Computed values

1. rubidium silicofluoride (Rb2SiF6) in Fm-3m, no. 225, (110) slab, 12.2 Å thick film: HSE06@PBE E_vac − E_VBM 9.87 eV
2. ordered Ge0.5Si0.5O2 in Pmn21, no. 31, (100) slab, 5.6 Å thick film: HSE06@PBE E_vac − E_VBM 9.45 eV
3. GaAlO3 (gallium aluminum oxide) in R-3, no. 148, (11-20) slab, 7.4 Å thick film: PBE E_vac − E_VBM 7.02 eV
4. bismuth tellurium chloride (BiTeCl) in P63mc, no. 186, free-standing 2D crystal, 3-layer: HSE06@PBE (remark: doubtful) E_vac − E_VBM 7.14 eV
5. ordered GeS0.25Se0.75 in Pm, no. 6: vdW-DF-cx computed widest DOS gap near the Fermi level EF 0.795 eV, computed electronic gap between occupied and empty levels 0.795 eV [measured: GeS0.25Se0.75 (alloy, Pnma): band gap 1.27 eV (nanostructure, diffuse reflectance)]
6. HfTaB2 in P4/mmm: r2SCAN average DOS within approximately ±0.4 eV of the Fermi level 0.314 states/eV per atom
7. ordered GaP0.5As0.5 in Pmc21, no. 26: MACE-MPA-0 (machine-learned potential) average volume per atom 22.3 Å3/atom
8. chromium monoarsenide (CrAs), (010)-oriented film, ~7 Å thick: LDA magnetization M 1.26 Bohr magnetons per atom
9. AlAs, (110) film, about 14 Å thick, with Sb for the outermost As: PBEsol average nearest-neighbor distance ⟨dNN⟩ 2.464 Å, geometric thickness (center to center of the outermost atoms) 13.06 Å, nearest-neighbour distance from a substitution site to the rest of the slab 2.581 Å
10. ordered ScTa0.5Nb0.5N2O in Amm2, no. 38: revPBE (remark: doubtful) me* 0.44 m0
11. intermetallic CoAl6, (100)-oriented film, thickness ≈ 9 Å, indexed as {310} in the underlying cubic cell, Fe substituted for the outermost Al: PBE largest local magnetic moment (spin contribution) 1.476 μB
12. TaTi4C5 in R-3m, N substituting for C (site 2 of 3), 6.67% N: r2SCAN+rVV10 average DOS within approximately ±0.4 eV of the Fermi level 0.222 states/eV per atom
13. Ga4In2SeS5, Ge dopant on a Ga site (site 1 of 4) in a sheet, 1 out of 12: PBEsol (remark: doubtful) total magnetic moment per cell 0.500 μB, largest local magnetic moment (spin contribution) 0.104 μB
14. ordered Ta0.5Nb0.5C in P3m1, no. 156, Ti dopant on a Ta site (site 1 of 3), 1 out of 12: PBEsol average DOS within approximately ±0.4 eV of the Fermi level 0.326 states/eV per atom
15. barium sulphite (BaSO3) in P21/m, no. 11: MACE-MPA-0+D3(BJ) (machine-learned potential) ΔEf -2.46 eV/atom [measured: formation enthalpy -282.6 kcal/mol (298 K)]
16. ordered Mg0.5Zn0.5Se in R-3m, no. 166, Cu dopant on a Zn site, 1 out of 7: PBE lattice parameter along the a axis 3.844 Å, lattice parameter c 18.79 Å, average bond length at the dopant site (6 nearest neighbors) 2.666 Å, per-atom volume change ΔV/V0 -0.657 %
17. molybdic anhydride-II: PBE computed smallest valence-to-conduction band gap at the same k-point 2.590 eV [measured: MoO3 (orthorhombic alpha-MoO3, Pnma): smallest direct gap 3.2 eV (nanostructure, diffuse reflectance spectroscopy)]
18. ditantalum pentoxide (Ta2O5) in Cmmm, no. 65, H dopant on an O site (site 1 of 3), 1 out of 20: PBE (remark: doubtful: it includes the strain energy of another functional's geometry) substitution energy 4.28 eV
19. ordered LiTa0.5Nb0.5O3 in C2, no. 5: HSEsol computed E_gap 5.32 eV
20. Cd3SSe2 in Cm, no. 8, neutral Cd vacancy defect (site 4 of 6), relative to the pure elements, supercell of 36 atoms: PBEsol (remark: doubtful) energy of formation 3.39 eV
21. intermetallic PdNi2 in P-3m1, no. 164: MEAM (force field) G_Hill 72.11 GPa, aggregate Young's modulus Y (VRH) 191.7 GPa, elastic modulus C11 308.6 GPa, elastic modulus C12 142.2 GPa, elastic modulus C13 118.2 GPa, elastic modulus C33 311.1 GPa
22. MgZn2As2P4 in P-42m, neutral As-on-Mg antisite, 36-atom cell, from the pure elements: SevenNet-l3i5 (machine-learned potential) energy of formation 1.13 eV
23. MgNaBO3 in C2/c, no. 15, Li dopant on a Na site, 1 out of 6: PBEsol substitution energy -0.05 eV
24. BaSrTi2O6 in Amm2: PBE ΔEf -3.12 eV/atom
25. NbTa2Ge4Si2 in C222, no. 21, (001) slab, 6.7 Å thick film: r2SCAN work function Φ 4.34 eV
26. IrCoNiSi6 in Imm2, neutral Co interstitial, 36-atom cell, from the pure elements: PET-OMat-S (machine-learned potential) energy of formation -0.34 eV
27. ordered Si0.5Ge0.375Sn0.125 in P3m1, no. 156, neutral antisite Si on the Sn sublattice, 32-atom supercell: PBEsol average displacement of first-nearest-neighbor atoms away from the defect site -0.156 Å, maximum change in position of a host atom 0.192 Å
28. ordered Si0.375Ge0.625 in P-43m, no. 215: B3LYP computed E_gap 1.33 eV
29. In3P2Sb in P3m1, no. 156: PBEsol average volume per atom 28.2 Å3/atom
30. Li4C2PN3 in Amm2, no. 38, (110) slab, 4.0 Å thick film: PBEsol E_vac − E_VBM 4.94 eV
31. MoNbS2Se2 in P-6m2: PBE+D3(BJ) average DOS within approximately ±0.4 eV of the Fermi level 0.398 states/eV per atom
32. ordered PtSi0.25Ge0.75 in I4mm, no. 107: LDA (remark: doubtful: it includes the strain energy of another functional's geometry) ΔEf -0.47 eV/atom